{"compound": "Nb6AlSiC4", "space_group": "P-6m2", "method": "DFT-PBEsol", "electronic density of states near the Fermi level (within about 0.4 eV) [states/eV per atom]": 0.371}
{"compound": "CuS", "space_group": "Cmcm", "system": "substitutional P on the S site (PS) (5-fold site), 16.7% P substitution", "method": "DFT (LDA)", "electronic density of states near the Fermi level (within about 0.4 eV) [states/eV per atom]": 0.402}
{"compound": "ScBC", "space_group": "P63/mmc", "system": "neutral B vacancy (VB), periodic cell with 24 atoms", "method": "DFT-PBEsol", "electronic density of states near the Fermi level (within about 0.4 eV) [states/eV per atom]": 0.219}
{"compound": "ZrTi3Si8", "space_group": "Amm2", "system": "neutral Ti vacancy (VTi) (site 2 of 2), periodic cell with 36 atoms", "method": "r²SCAN+SOC", "electronic density of states near the Fermi level (within about 0.4 eV) [states/eV per atom]": 0.244}
{"compound": "SiSn", "space_group": "P1", "method": "DFT (LDA)", "electronic density of states near the Fermi level (within about 0.4 eV) [states/eV per atom]": 0.111}
{"compound": "Ga2NP", "space_group": "P3m1", "system": "substitutional S on the P site (SP), 25% S doping, -4.5% biaxial strain in the (0001) plane", "method": "DFT (LDA)", "electronic density of states near the Fermi level (within about 0.4 eV) [states/eV per atom]": 0.150}
{"compound": "CoNiAl2", "space_group": "P4/mmm", "method": "WC", "electronic density of states near the Fermi level (within about 0.4 eV) [states/eV per atom]": 0.546}
{"compound": "HfTi2TaSi8", "space_group": "Pm", "system": "neutral Ti-on-Si antisite (TiSi) (site 6 of 8), periodic cell with 24 atoms", "method": "DFT-PBEsol", "electronic density of states near the Fermi level (within about 0.4 eV) [states/eV per atom]": 0.389}
{"compound": "Al2Cu", "space_group": "P-3m1", "system": "Sn substituting for Al, under +2% of biaxial strain in the (0001) plane ({111} on the underlying cubic axes), 1 in 18", "method": "DFT (LDA)", "electronic density of states near the Fermi level (within about 0.4 eV) [states/eV per atom]": 0.279}
{"compound": "WTaS3Se", "space_group": "P3m1", "method": "r²SCAN+D3(BJ)", "electronic density of states near the Fermi level (within about 0.4 eV) [states/eV per atom]": 0.337}
{"compound": "Si5C4Ge", "space_group": "Cm", "system": "substitutional Bi on the Si site (BiSi) (site 2 of 5), 1/15 substitution", "method": "rev-vdW-DF2", "electronic density of states near the Fermi level (within about 0.4 eV) [states/eV per atom]": 0.147}
{"compound": "fcc CoH", "method": "AM05", "electronic density of states near the Fermi level (within about 0.4 eV) [states/eV per atom]": 0.665, "spin polarization P close to the Fermi level [%]": -58.16, "highest spin moment of any atom [Bohr magnetons]": 1.183, "measured": "ordered moment 1.3 μB (powder, for Co)"}
{"compound": "Mg3Ag5", "space_group": "C222", "method": "DFT-r2SCAN", "electronic density of states near the Fermi level (within about 0.4 eV) [states/eV per atom]": 0.272}
{"compound": "InAlAsSb", "space_group": "R3m", "system": "substitutional P on the As site (PAs), 1/7 substitution", "method": "PBE+D3", "electronic density of states near the Fermi level (within about 0.4 eV) [states/eV per atom]": 0.074}
{"compound": "Pt3Li3ZnSn", "space_group": "Pmm2", "method": "DFT-PBE", "electronic density of states near the Fermi level (within about 0.4 eV) [states/eV per atom]": 0.401}
{"compound": "cubic TiC", "system": "substitutional Mo on the Ti site (MoTi), 1/16 substitution", "method": "DFT (LDA)", "electronic density of states near the Fermi level (within about 0.4 eV) [states/eV per atom]": 0.233}
{"compound": "HfTaNb2C4", "space_group": "P4/mmm", "method": "DFT-PBEsol", "remark": "doubtful", "electronic density of states near the Fermi level (within about 0.4 eV) [states/eV per atom]": 0.327}
{"compound": "SnGe6Si", "space_group": "P3m1", "system": "substitutional Sb on the Sn site (SbSn), 1/4 substitution", "method": "DFT-PBEsol", "remark": "doubtful", "electronic density of states near the Fermi level (within about 0.4 eV) [states/eV per atom]": 0.140}
{"compound": "SnSi5C4Ge2", "space_group": "P3m1", "method": "DFT-PBE", "electronic density of states near the Fermi level (within about 0.4 eV) [states/eV per atom]": 0.167}
{"compound": "LiAc4HgGe2", "space_group": "R-3m", "system": "substitutional Mg on the Hg site (MgHg), 1/4 substitution", "method": "DFT-r2SCAN", "electronic density of states near the Fermi level (within about 0.4 eV) [states/eV per atom]": 0.799}
{"compound": "Cu2Al3", "space_group": "P-3m1", "method": "DFT-r2SCAN", "electronic density of states near the Fermi level (within about 0.4 eV) [states/eV per atom]": 0.229}
{"compound": "Ru3Cu", "space_group": "P-6m2", "method": "DFT-PBE", "electronic density of states near the Fermi level (within about 0.4 eV) [states/eV per atom]": 0.795}
{"compound": "WGe2", "space_group": "I4/mmm", "method": "DFT-PBEsol", "electronic density of states near the Fermi level (within about 0.4 eV) [states/eV per atom]": 0.270}
{"compound": "RuCo4Si10", "space_group": "C2/m", "system": "substitutional Fe on the Co site (FeCo) (site 1 of 2), 1/8 substitution", "method": "r²SCAN+rVV10", "electronic density of states near the Fermi level (within about 0.4 eV) [states/eV per atom]": 0.373}